Simulation summary

Measurements on bulk Fe3Al (Fm-3m) find a band gap of 0 eV (metallic, no gap). a triiron aluminide(10-11) slab (P63/mmc, hexagonal) (9.0 Å thick) was studied in r2SCAN, where its calculated electronic band gap equals 0.00 eV.
The (100) surface of ScPd7Ga2 (I4/mmm) (8.0 Å film) was studied in HISS, where its calculated electronic band gap equals 0.00 eV.
a barium zincate(110) slab (Pna21, orthorhombic) (9.6 Å thick) was studied in LDA, where its calculated electronic band gap equals 1.51 eV.
When bulk CaIrO3 (post-perovskite, Cmcm) is measured, the band gap is 0.34 eV (resistivity). a calcium iridate(0001) slab (R-3, rhombohedral) (9.7 Å thick) was studied in HSE06, where its calculated electronic band gap equals 0.17 eV.
A (010) film of Mg3In2Ga (about 14 Å thick ({110} on the underlying tetragonal axes), with Ge for the outermost Ga) was studied in PBEsol, where its calculated electronic band gap equals 0.00 eV.
The (11-20) surface of Li4ZnN2 (R-3m) (3.6 Å film) was studied in HSE06, where its calculated electronic band gap equals 1.71 eV.
Within r2SCAN, a (11-20)-oriented slab of Ag3Al (≈9 Å thick, Ag → Au substitution at the outermost Ag sites) is found to have a calculated electronic band gap of 0.00 eV.
a NbNi2(001) slab (I4/mmm, tetragonal) (3.9 Å thick) was studied in HSEsol, where its calculated electronic band gap equals 0.00 eV.
Within r2SCAN, a (11-20)-oriented slab of Ir2CoAl (thickness t ≈ 8 Å) is found to have a calculated electronic band gap of 0.00 eV.
Within LDA, PbClI (P3m1, trigonal) is found to have a calculated electronic band gap of 2.40 eV.
a Ti4RuAlN2(11-20) slab (P-6m2, hexagonal) (4.4 Å thick) was studied in HSE06, where its calculated electronic band gap equals 0.00 eV.
Within PBEsol, Pd2Sn3 (P63/mmc) is found to have a calculated electronic band gap of 0.00 eV.
Y6Au5Sn (Cmmm) was studied in HSE06, where its calculated electronic band gap equals 0.00 eV.
Within HSE06, a NiAu2(110) slab (I4/mmm, tetragonal) (6.0 Å thick) is found to have a calculated electronic band gap of 0.00 eV.
LuGaC (P21/m) was studied in HSE06, where its calculated electronic band gap equals 0.00 eV.
Within PBEsol, Nb3VO8 (Pm, monoclinic) is found to have a calculated electronic band gap of 0.00 eV.
The (11-20) surface of Y3AuZn2 (P-3m1) (12.5 Å film) was studied in r2SCAN, where its calculated electronic band gap equals 0.00 eV.
AgCrTe2 (R-3m, rhombohedral) was studied in r²SCAN+rVV10, where its calculated electronic band gap equals 0.00 eV.
Within HSE06, Cs4IrSO3 (Cm, monoclinic) is found to have a calculated electronic band gap of 1.62 eV.
η-AuSn4 (Ccce, orthorhombic) was studied in vdW-DF3-opt2, where its calculated electronic band gap equals 0.00 eV.
a LuScO2(11-20) slab (R-3m, rhombohedral) (8.6 Å thick) was studied in sX-LDA, where its calculated electronic band gap equals 0.00 eV.
Within WC, the (100) surface of Cd3Zn2SeTe4 (Imm2) (8.8 Å film) is found to have a calculated electronic band gap of 1.55 eV.
Cs4BeP2 (R-3m, rhombohedral) was studied in HSE06, where its calculated electronic band gap equals 1.67 eV.
A sheet of HfZr2S6 (P-31m) (3 layers) was studied in rev-vdW-DF2, where its calculated electronic band gap equals 1.01 eV.